Computed values

Crystal & Space group & System & Functional & Calculated band gap [eV] & measured \\
\hline
IrPS & P213 & +1.2% uniaxial strain along [001] & evGW0@r2SCAN & 2.3 & - \\
BaZnOTe & P63mc & - & LDA & 1.8 & - \\
cubic V$_2$CrFe & #225 & - & HSE06 & 0.0 & - \\
cubic NbCo$_4$Al & #216 & -0.75% axial strain in the [001] direction & WC & 0.0 & - \\
MoP2 & C2/m & +1.5% biaxial strain in the (001) plane & WC & 0.0 & unstrained MoP2 (orthorhombic Cmc21): band gap = 0 eV (metallic, no gap) \\
tetragonal InGa$_2$AlSb$_4$ & #82 & - & HSE06 & 1.0 & - \\
BeZn3O4 & I-42m & at 7.5 GPa & optB86b-vdW+U & 2.3 & - \\
rhombohedral In$_2$Al$_3$As$_2$Sb$_3$ & #160 & fixed In$_2$Ga$_3$As$_2$Sb$_3$ cell & HSE06 & 0.3 & - \\
triclinic Be$_2$Al$_2$Si$_2$P$_5$N & #1 & - & evGW0@r2SCAN & 1.9 & - \\
monoclinic Fr$_2$Au$_6$Se$_3$S & #8 & - & r2SCAN0 & 3.3 & - \\
Ge4SSe2Te & C2/m & - & HISS & 0.6 & - \\
tetragonal SrSnS$_2$ & #123 & - & SCAN & 0.2 & - \\